Simulation summary

MACE-MPA-0+D3(BJ) (machine-learned potential) predicts that HfSe2 (Pca21) has a volume of 22.0 Å³ per atom. DFT-PBEsol gives Ga2AlFe3Gd3 (Amm2) (remark: doubtful) a volume of 17.4 Å³ per atom. BEEF-vdW predicts that GaPd3Ca2 (R-3m) has a volume of 19.8 Å³ per atom. DFT (r2SCAN) gives Al2Ir3Mn (P-3m1) (under 5 GPa pressure) a volume of 13.4 Å³ per atom. DFT (r2SCAN) predicts that MnCd3Te4 (R3m) (ferromagnetic (0001) planes stacked antiferromagnetically) has a volume of 34.5 Å³ per atom. DFT-PBEsol predicts that ZrK3NaSe2S2 (Cmm2) has a volume of 50.9 Å³ per atom. DFT (r2SCAN) predicts that NiTe (I4/m) has a volume of 20.0 Å³ per atom. When NiTe (P63/mmc) is measured, the volume is 18.15 Å³/atom (diffraction). DFT-PBEsol predicts that Lu2Cu2SrPbS6 (Amm2) (+1.5% uniaxial strain along [100]) has a volume of 20.4 Å³ per atom.